LaV2Al20 (space group Fd-3m)
functional: LAK
cell length a: 14.518 Å
expt.: a = 14.622 Å (diffraction)

beta-brass (CuZn) (space group Pm-3m, No. 221)
functional: BLYP
effective isotropic shear modulus μ: 19.8 GPa
isotropic Young's modulus: 55.5 GPa
isotropic Poisson ratio ν: 0.399
C11: 93.6 GPa
C12: 90.7 GPa
C13: 90.7 GPa
expt.: shear modulus = 36.9 GPa (298 K, Hill average of single-crystal elastic constants, ultrasonic), Poisson's ratio = 0.356 (298 K, adiabatic, Hill average of single-crystal elastic constants, ultrasonic), C11 = 129.1 GPa (single crystal), C12 = 109.1 GPa (beta-brass, single crystal, 298 K, ultrasonic pulsing); CuZn (bcc): Young's modulus = 98.067 GPa (polycrystal)

Sr2YTaO6 (space group P21/c)
functional: r2SCAN+rVV10
formation enthalpy: -3.5 eV atom⁻¹

LaVO4 (space group P21/c)
functional: DFT (r2SCAN)
calculated minimum vertical gap between the valence and conduction bands: 4.03 eV

half-Heusler PtSbY
functional: r2SCAN+rVV10, corrected for spin-orbit coupling
calculated minimum vertical gap between the valence and conduction bands: 0.34 eV
expt.: band gap = 0.16 eV (high-temperature resistivity)

hexagonal B2Co3Y (space group P6/mmm, No. 191)
functional: DFT-PBEsol
formation enthalpy: -0.6 eV atom⁻¹

CsAg5Te3 (space group P42/mnm)
functional: DFT-PBE
cell length a: 14.887 Å
lattice constant c: 4.647 Å
expt.: a = 14.67, c = 4.6 Å

CeSi (space group Pnma)
functional: r2SCAN+rVV10
spin contribution to the Ce magnetic moment: 1.03 Bohr magnetons